DFT results

At the optB86b-vdW level, rhombohedral S3 Se3 Sn2 V1 [R3, no. 146] shows a density of states within about 0.2 eV of the Fermi level of 0.306 states/eV per atom.
According to DFT-LDA, monoclinic Al2 In1 Se3 [C2/m, no. 12] (remark: doubtful: it includes the strain energy of another functional's geometry) has a formation energy of -0.6 eV/atom.
At the GGA-PBEsol level, tetragonal Ag2 Ge1 La1 Si1 [I4mm, no. 107] (+2.4% biaxial strain in the (001) plane) shows a density of states within about 0.2 eV of the Fermi level of 0.281 states/eV per atom, an energy relative to the unstrained cell of 10.12 meV/atom and a mean in-plane stress, positive in tension of 3.206 GPa.
According to r²SCAN, trigonal Ti1 Zn2 [P-3m1, no. 164] has a density of states within about 0.2 eV of the Fermi level of 0.558 states/eV per atom, a Drude plasma energy (mean over directions) of 3.049 eV, a Drude plasma energy (in the basal plane) of 3.189 eV, a Drude plasma energy (along c) of 2.746 eV, a resistivity times mean free path, ρλ (mean over directions) of 17.22 10⁻¹⁶ Ω m² and a resistivity times mean free path, ρλ (in the basal plane) of 15.57 10⁻¹⁶ Ω m².
According to r²SCAN, rhombohedral Al5 As1 P2 Sb2 [R3m, no. 160] has a hole mass (harmonic mean over directions) of 0.297 m_e.
At the r²SCAN level, tetragonal Cd1 Mg2 Te4 Zn1 [P-4m2, no. 115] (+3% biaxial strain in the (110) plane, other dimensions held) shows an energy relative to the unstrained cell of 15.28 meV/atom and a mean in-plane stress, positive in tension of 2.333 GPa.
According to HSE, orthorhombic F1 H1 O1 Zn1 [Pnma, no. 62] has a volume of 10 Å³/atom. In the lab, F1 H1 O1 Zn1 (Pnma) shows a volume of 9.38 Å³/atom (diffraction).
According to HSE, Pb2MnTeO6 [Fm-3m] (on the lattice of Ba2MnTeO6) has a mean distance to the nearest neighbour of 2.150 Å and a mean distance from the Pb site to its 12 nearest neighbours of 2.909 Å.